Formula, Symmetry, Method, Result, expt.
wolframite-type magnesium tungstate, -, r²SCAN+rVV10, volume 10.8 Å³/atom, volume 11.00 Å³/atom (diffraction)
Pu2Ni2In, #127, r²SCAN, net moment 0.00 μB/atom, -